Computed values

Within B3PW91, α-PbO (P4/nmm) (-1.5% biaxial strain in the (110) plane) is found to have a computed VBM–CBM gap of 2.15 eV. In the lab, unstrained PbO (tetragonal alpha-PbO (litharge), P4/nmm) shows a band gap of 1.8 eV (single crystal, reflectivity).